TiV2MoS6 (R3, rhombohedral) by r2SCAN -> calculated E_gap 0.0 eV
MgScTiCSn (Pmmm) by MACE-MPA-0 (machine-learned potential) (remark: without LO-TO splitting) -> top zone-centre optical mode 462 cm-1
Al4Se3S2 (C2/m, monoclinic) by PBEsol -> atomic volume 19 Å^3/atom
BeZn3STe3 (R3m, rhombohedral) by PBEsol -> ε(0) 11
BaYPd2Al4 (Amm2, orthorhombic) by BEEF-vdW -> atomic volume 22 Å^3/atom
KGaGeBrCl5 (P1) by HSE12s -> calculated Eg (direct) 4.069 eV
Ti2W3CN4 (P3m1, trigonal) by HSE06 (remark: doubtful: it includes the strain energy of another functional's geometry) -> formation energy from the elements -0.8 eV atom⁻¹
Rh3Ag2Sb (P-3m1, trigonal), (0001)-plane biaxial strain: +2.4% by optB86b-vdW -> mean density of states in a window of roughly ±0.2 eV centred on EF 0.955 states/eV per atom
CdHgSe2 (R3m, rhombohedral) by LDA -> atomic volume 28 Å^3/atom
Li2AcAlTe3S (Cm, monoclinic) by MACE-MPA-0 (machine-learned potential) -> shear modulus (VRH average) 16.08 GPa, Young's modulus E in the Hill approximation 41.56 GPa, ω_max(Γ) of the simulation cell 409.2 cm-1, Poisson's ratio (Voigt–Reuss–Hill average) 0.293, longitudinal sound speed in the polycrystalline material 3.312 km/s, aggregate shear-wave velocity VS 1.793 km/s
Mg4LaY (F-43m, cubic), (110) biaxial strain, ε∥ = -4.5%, ε⊥ = 0 by r2SCAN -> lowest ω_opt(Γ) (< 0 if imaginary) 78.70 cm-1
TiCo4Ag3 (I4/mmm) by PBEsol (remark: doubtful) -> calculated E_gap 0.0 eV
HfSiO4 (I41/amd, tetragonal) by PBEsol -> atomic volume 11 Å^3/atom [experiment: volume = 10.73 Å³/atom (diffraction)]
Sr2NiSi3 (Pmm2, orthorhombic) by LDA -> atomic volume 21 Å^3/atom
Cs2K2Mg4SbAs3 (I4mm, tetragonal), (001)-plane biaxial strain: +0.75% by HSE06 -> lattice constant a 6.656 Å, unit-cell edge length c 16.95 Å, ρ_calc 3.483 g/cm3, mean nearest-neighbour (NN) spacing 3.034 Å, shortest Sb–neighbor distance in the first coordination shell 2.896 Å, maximum first-shell bond length around antimony 2.896 Å
Mn2CoZn (P4mm, tetragonal), (100)-plane biaxial strain: +1.5% by PBEsol (remark: doubtful) -> atomic volume 12 Å^3/atom